DFT results

Compound; Symmetry; Case; measured; Functional; Remark; Result
TlMnF₄·H₂O; C2/c, no. 15; -; -; r²SCAN+U; -; magnetic moment per atom 0.00 μB per atom
LiI·H₂O; Pmma, no. 51; -; -; r²SCAN+D4, averaged at 300 K; -; average hole effective mass 0.94 mₑ
titanium disulfide (TiS₂); P3̄m1, no. 164; -; refractive index = 3.79 (at 589 nm, only one index listed); r²SCAN, of the electrons alone, at long wavelengths; -; "index of refraction 3.857; linear birefringence 1.894"
LaY; R3̄m, no. 166; -; -; PBEsol with the coupling to phonons; -; electronic heat capacity coefficient γel 9.63 mJ/(mol K²)
thortveitite (Sc2Si2O7); C2/m; -; density = 3.3 g/cm³ (thortveitite); r2SCAN; -; "density 3.39 g/cm³; ΔE vs. competing phases -31 meV per atom; cohesive energy of the solid 6.83 eV atom⁻¹"
NRbSc₂Te₂; P4/mmm, no. 123; -; -; r2SCAN; -; "electronic dielectric constant 8.36; minimum optical vibrational frequency 35 cm^-1; maximum zone-center phonon frequency with LO-TO splitting 457 cm^-1; maximum principal refractive index n_max 3.09; largest principal value of Z*(Sc) 6.03 e"
KScTe₂; R3m, no. 160; element: K; -; r²SCAN+rVV10, harmonic; -; "frequency of the lowest-lying optic mode at the Brillouin-zone centre from r2SCAN with van der Waals interactions (negative when imaginary) 92 cm^-1; r2SCAN maximum zone-center phonon frequency without the nonanalytic correction 248 cm^-1; r2SCAN frequency of the softest cell-doubling mode (imaginary shown as negative) 32 cm^-1; softest unstable phonon frequency calculated with the r2SCAN functional (negative, or 0 if there is none) 0 cm^-1; highest phonon frequency calculated with r2SCAN 256 cm^-1; mean vibrational frequency from the r²SCAN functional 121 cm^-1"
LaZrOS2; Pnma; -; -; r²SCAN+rVV10; -; volume per atom 19.1 Å^3/atom
arsenopyrite-type RuSbTe; -; -; -; r²SCAN, of the electrons alone, at long wavelengths; -; "linear birefringence 0.230; index of refraction 4.462"
AlH₆La; R3̄m, no. 166; -; -; r²SCAN+rVV10; -; "density 3.73 g/cm³; ΔE vs. competing phases -52 meV per atom; cohesive energy of the solid 3.19 eV atom⁻¹"
Li2Tl2SiO4; C2; -; -; HSE06; -; theoretical smallest direct gap 4.21 eV
cesium platinide (Cs₂Pt); P6₃/mmc, no. 194; -; -; r²SCAN+rVV10; -; "density 7.08 g/cm³; cohesive energy of the solid 2.65 eV atom⁻¹"
BaPt2Ge2; P4/nmm; -; -; r2SCAN; -; "hyperbolic bandwidth 0.00 eV; metric chroma (C*) 11; L* colour parameter 79; color coordinate a* 0.00; CIE b* 11; minimum plasma energy over polarizations 2.76 eV"
dicalcium nitride (Ca₂N); P3̄m1, no. 164; -; -; r2SCAN; -; "minimum plasma energy over polarizations 0.91 eV; solar absorptance of a flat surface 66 %; visible light transmission (VLT) at 200 nm film thickness 6 %"
lanthanum rhodate (LaRhO₃); Pnma, no. 62; -; band gap = 1.6 eV; HSE06; -; theoretical band gap 2.13 eV
hafnium silicon telluride (HfSiTe); P4/nmm, no. 129; -; density = 8.47 g/cm³ (calculated from lattice parameters); r2SCAN; -; "density 8.04 g/cm³; ΔE vs. competing phases -9 meV per atom; cohesive energy of the solid 5.23 eV atom⁻¹; D(EF) 0.21 per eV per atom"
Pd₆S; P3̄1c, no. 163; -; -; r²SCAN+rVV10; -; "density 10.54 g/cm³; ΔE vs. competing phases 12 meV per atom; cohesive energy of the solid 4.40 eV atom⁻¹; D(EF) 0.58 per eV per atom"
double perovskite Ba₂CaO₆Te; -; -; highest zone-centre phonon = 748 cm⁻¹ (powder, Raman); r2SCAN; -; "maximum phonon frequency ω_max at the Gamma point (no NAC) 745 cm^-1; Raman shift of the strongest line from 700 to 1400 cm⁻¹ 745 cm^-1; Raman scattering efficiency of the strongest peak in the 700–1400 cm⁻¹ range 141.2 10⁻⁹ per cm and steradian; Raman efficiency summed over all non-longitudinal modes between 700 and 1400 cm⁻¹ 141.2 10⁻⁹ per cm and steradian; Raman area ratio A_peak/A_total (strongest peak within 700–1400 cm⁻¹ over full spectrum) 53 %"
delafossite silver indium oxide; -; -; band gap = 1.9 eV (α, delafossite); HSE06; -; theoretical band gap 1.63 eV
BHHf; R3̄m, no. 166; wavelength: 633, thickness: 10; -; PBEsol, from the optical spectrum; -; intraband plasma energy ħω_p 4.63 eV
Cd2SbSe2I3; R3m; -; -; r2SCAN; without LO-TO splitting; top zone-centre optical mode 188 cm^-1
yttrium monotelluride (YTe); P6̄m2, no. 187; -; -; r²SCAN+rVV10; -; E_form -1.57 eV atom⁻¹
KPb2; Fd-3m; -; -; PBEsol with the coupling to phonons; -; electronic heat capacity coefficient γel 6.00 mJ/(mol K²)
Li2Be2SbAs; P3m1; -; -; r2SCAN; -; E_form -0.41 eV atom⁻¹